Calculated properties

Q: What does DFT-r2SCAN give for HAlO2 (space group R3m)?
A: The volume is 7.8 Å³ per atom.
Measurements on HAlO2 (Pnma) find a volume of 7.38 Å³/atom (diffraction).